LaPdCu intermetallic [P63/mmc] / r²SCAN / mean atomic volume 21.6 Å3/atom
filled skutterudite As12Os4Th / r²SCAN / mean atomic volume 18.4 Å3/atom
OsO(PO4) [C2/c] / r²SCAN / mean atomic volume 12.3 Å3/atom
TmNi4In intermetallic [F-43m] / PBE / mean atomic volume 14.4 Å3/atom [experimental value: volume = 14.25 Å³/atom (diffraction)]
Ba8Bi4H2O [I4/mmm] / r²SCAN+rVV10 / mean atomic volume 34.8 Å3/atom
CrMoCl6 (chromium molybdenum chloride) [R-3] / r²SCAN+U+rVV10 / mean atomic volume 21.3 Å3/atom
half-Heusler CoSbZr [F-43m] / r²SCAN / mean atomic volume 18.6 Å3/atom
ordered ScGa0.5Al0.5 [Fm-3m] / r²SCAN / mean atomic volume 18.9 Å3/atom
RbTaCl6 [C2/c] / r²SCAN+rVV10 / mean atomic volume 26.7 Å3/atom
Cs3IO [Pm-3m] / r²SCAN+rVV10 / mean atomic volume 39.0 Å3/atom
FeGeLaO6Sr [Cm] / r²SCAN+U / mean atomic volume 11.6 Å3/atom
BFNaO4P [P21] / r²SCAN / mean atomic volume 13.5 Å3/atom
AgScTe2 (silver scandium telluride) [R-3m] / r²SCAN / mean atomic volume 26.9 Å3/atom
S6SnTe2 [R-3] / r²SCAN+rVV10 / mean atomic volume 26.4 Å3/atom
Pa2Ru2In [P4/mbm] / r²SCAN / mean atomic volume 20.6 Å3/atom
SmPdCd [P-62m] / r²SCAN / mean atomic volume 22.3 Å3/atom